First-principles data

TiCoGe2 (Pmn21) by SCAN => electronic DOS in a window of about ±0.2 eV centered on the Fermi energy 0.570 states/eV per atom
C54 TiSi2 (Fddd), -2.4% uniaxial strain along [100] by PET-OMAD-S (machine-learned potential) => strain energy E<sub>s</sub> 7.661 meV atom⁻¹, axial stress under uniaxial loading (tensile positive) -7.604 GPa
KYF<sub>4</sub> (R-3m, #166) by PBE (remark: doubtful) => orientationally averaged effective hole mass (harmonic average) 4.393 m0
ordered Hf<sub>0.5</sub>Ti<sub>0.5</sub>N (P4/mmm, #123), pressurized to 2 GPa by PBEsol => lowest optical phonon frequency at Γ (imaginary shown as negative) 209.2 cm^-1
Cs<sub>2</sub>KCr<sub>2</sub>F<sub>9</sub> (P6<sub>3</sub>/mmc, #194) by r2SCAN => largest on-site spin moment 2.840 μ_B
Fe<sub>3</sub>CoNi<sub>2</sub> (Pmmm, #47), pressurized to 7.5 GPa by PBE => magnetization M 1.7 μB per atom
2H-ZnSe by r2SCAN+D3(BJ) => Voigt–Reuss–Hill shear modulus 30.27 GPa, polycrystalline Young's modulus (Hill) 79.11 GPa, stiffness matrix element C11 111.0 GPa, stiffness matrix element C12 52.20 GPa, stiffness matrix element C13 38.63 GPa; vs experimental value: ZnSe (F-43m): shear modulus = 29 GPa (polycrystal, 298 K), Young's modulus = 69 GPa
osbornite (TiN), under uniaxial strain of +1.5% in the [111] direction by MEAM (force field) => volume per atom 10 Å³/atom; vs experimental value: unstrained TiN (Fm-3m): volume = 9.51 Å³/atom (diffraction)
Mn<sub>3</sub>Ir<sub>3</sub>Sn<sub>2</sub> (P4mm, #99) by PET-OMat-S (machine-learned potential) => lowest optical phonon frequency at Γ (imaginary shown as negative) 67.28 cm^-1
RuNiGe<sub>4</sub> (R-3m, #166) by PBE => volume per atom 17 Å³/atom
Hf<sub>2</sub>NbMoN<sub>4</sub> (P-6m2, #187), -0.5% equibiaxial strain in (0001) by PBEsol => length of lattice vector a 2.984 Å, c 11.02 Å, volumetric mass density 11.76 g/cm³, mean nearest-neighbour distance 2.188 Å, shortest Nb nearest-neighbour distance 2.184 Å, first-shell Nb bond distance (max.) 2.184 Å
MgHfSi2O7 (C2) by r2SCAN+D3(BJ) => electron effective mass m* 0.73 m0
ordered Ga<sub>0.5</sub>Al<sub>0.5</sub>N (P3m1, #156), +1.5% equibiaxial strain in (0001) by GLLB-SC => orientationally averaged effective hole mass (harmonic average) 0.595 m0
HfNbCN (P3m1, #156) by r2SCAN => volume per atom 12 Å³/atom
NiPdSi<sub>2</sub> (P2<sub>1</sub>/m, #11) by SCAN (remark: doubtful: it includes the strain energy of another functional's geometry) => ΔE<sub>f</sub> -0.5 eV/atom
MoTi3Nb2N6 (P4/mmm), on the lattice of HfTi3Nb2N6 by TPSS => electronic DOS in a window of about ±0.4 eV centered on the Fermi energy 0.531 states/eV per atom
V3CdN (Pm-3m) by PBE => spin polarization P close to the Fermi level 6.82 %, largest on-site spin moment 0.389 μ_B, direction-averaged ω<sub>p</sub> 3.157 eV, (ρλ)_avg over directions 10.42 10⁻¹⁶ Ω m²
VMo<sub>2</sub>TaC<sub>4</sub> (R3m, #160), -1.5% equibiaxial strain in (10-10) by PBE => c 29.49 Å, volumetric mass density 9.677 g/cm³, mean nearest-neighbour distance 2.136 Å, shortest C nearest-neighbour distance 2.071 Å, first-shell C bond distance (max.) 2.236 Å, out-of-plane strain normal to (10-10) 1.139 %
Si<sub>4</sub>Ge<sub>5</sub>C (R3m, #160) by PET-MAD-S 1.6 (machine-learned potential) (remark: without LO-TO splitting) => highest-frequency Γ mode without LO–TO splitting 643 cm^-1
Zn5Sn7 (I4mm) by PET-MAD-S 1.6 (machine-learned potential) (remark: without LO-TO splitting) => highest-frequency Γ mode without LO–TO splitting 182 cm^-1
MgAl<sub>3</sub> (Cmmm, #65), -3% equibiaxial strain in (001) by r2SCAN => volume per atom 17 Å³/atom
NaMgAs (P4/nmm), at 1 GPa by PBEsol => length of lattice vector a 4.337 Å, c 7.057 Å, volumetric mass density 3.058 g/cm³, mean nearest-neighbour distance 2.753 Å, shortest Na nearest-neighbour distance 2.922 Å, first-shell Na bond distance (max.) 3.606 Å; vs experimental value: NaMgAs (P4/nmm) at ambient pressure: a = 4.417, c = 7.13 Å (diffraction)
ZrWO<sub>5</sub> (I4mm, #107) by PBEsol (remark: doubtful) => orientationally averaged effective hole mass (harmonic average) 1.562 m0
MoAl<sub>5</sub> (P6<sub>3</sub>22, #182), under uniaxial strain of +2% in the [0001] direction by r2SCAN => length of lattice vector a 4.852 Å, c 9.002 Å, volumetric mass density 4.177 g/cm³, mean nearest-neighbour distance 2.769 Å, shortest Mo nearest-neighbour distance 2.766 Å, first-shell Mo bond distance (max.) 2.801 Å; vs experimental value: unstrained MoAl5 (P6322): a = 4.912, c = 8.86 Å (diffraction); unstrained MoAl5 (phase not stated): density = 3.981 g/cm³ (X-ray)
Rh<sub>2</sub>AuAg (P2/m, #10), fixed Pt<sub>2</sub>AuAg cell by PBEsol => magnetization M 0.0 μB per atom
CaNi<sub>2</sub>SbBi (P4/nmm, #129) by PBE => ΔE<sub>f</sub> -0.4 eV/atom
ordered Mg<sub>0.5</sub>Zn<sub>0.5</sub>O (C2/m, #12), under uniaxial strain of +1% in the [010] direction by PBEsol => calculated band gap 1.9 eV; vs experimental value: Mg0.5Zn0.5O (alloy, P63mc): band gap = 4.5 eV (film)
anti-K2NiF4-type Ca<sub>4</sub>Sb<sub>2</sub>O, -2% equibiaxial strain in (001) by PBEsol (remark: without LO-TO splitting) => highest-frequency Γ mode without LO–TO splitting 393 cm^-1
MoV<sub>2</sub>NbC<sub>4</sub> (Pmm2, #25), pressurized to 5 GPa by PET-OMAD-S (machine-learned potential) => volume per atom 10 Å³/atom
fcc Ir (Fm-3m, #225) by PBE => volume per atom 15 Å³/atom; vs experimental value: volume = 14.15 Å³/atom (diffraction)
Ag<sub>5</sub>CuBi<sub>2</sub> (Pmm2, #25) by PET-MAD-S 1.6 (machine-learned potential) => volume per atom 20 Å³/atom
FePtNi<sub>2</sub> (P2/m, #10) by MACE-MPA-0 (machine-learned potential) => lowest optical phonon frequency at Γ (imaginary shown as negative) 84.82 cm^-1